CuCd(SeO3)2 (P21/c) was studied in DFT-PBE, where its Cu spin moment equals 0.59 μB.

CuSO4·5H2O (P-1) was studied in BLYP, where its Cu spin moment equals 0.68 μB.

Within AM05, rubidium tetrachlorocuprate (Cmce, No. 64) is found to have a Cu spin moment of 0.51 μB.

Within B3LYP, BaCuB2O5 (C2, No. 5) is found to have a Cu spin moment of 0.72 μB.

BiCu3O2(SeO3)2Cl (Pmmn) was studied in BLYP, where its Cu spin moment equals 0.57 μB.

When CuO (C2/c) is measured, the ordered moment is 0.68 μB (for Cu, roughly, at a low temperature). monoclinic copper(II) oxide was studied in AM05, where its Cu spin moment equals 0.00 μB.

In the lab, Ba2Cu3O4Cl2 (I4/mmm) shows an ordered moment of 0.61 μB (for Cu, the larger of two copper sites' nearly equal moments, at 5 K, by neutron diffraction, on a powder). Within DFT-HSE06, Ba2Cu3O4Cl2 (I4/mmm, No. 139) is found to have a Cu spin moment of 0.72 μB.

Measurements on Sr2CuO2Cl2 (I4/mmm) find an ordered moment of 0.34 μB (K2NiF4 type, single crystal, for Cu, 10 K, neutron diffraction). Within HSEsol, strontium copper oxychloride (I4/mmm, No. 139) is found to have a Cu spin moment of 0.66 μB.

As measured, KCuF3 (I4/mcm) has an ordered moment of 0.54 μB (tetragonal polytype, I4/mcm, for Cu). perovskite potassium copper trifluoride (I4/mcm, No. 140) was studied in B3LYP, where its Cu spin moment equals 0.79 μB.

BaTm2CuO5 (Pnma, No. 62) was studied in r2SCAN+U (remark: 4f moments left out), where its Cu spin moment equals 0.65 μB.

Within r2SCAN+D3, copper metaborate CuB2O4 is found to have a Cu spin moment of 0.70 μB.

Experimentally, CuCl2 (C2/m) has an ordered moment of 0.5 μB (monoclinic layered, for Cu, 2 K, neutron powder diffraction). tolbachite (cupric chloride) was studied in rev-vdW-DF2, where its Cu spin moment equals 0.46 μB.

In the lab, Ca2CuO3 (Immm) shows an ordered moment of 0.09 μB (quasi one-dimensional corner-sharing Cu-O chain structure, single crystal, for Cu, zero-field muon spin relaxation). Within LAK, Ca2CuO3 (Immm) is found to have a Cu spin moment of 0.56 μB.

Within MS2, CuAl2O4 (Fd-3m) is found to have a Cu spin moment of 0.71 μB.

Within revPBE, green phase BaSm2CuO5 (remark: 4f moments left out) is found to have a Cu spin moment of 0.54 μB.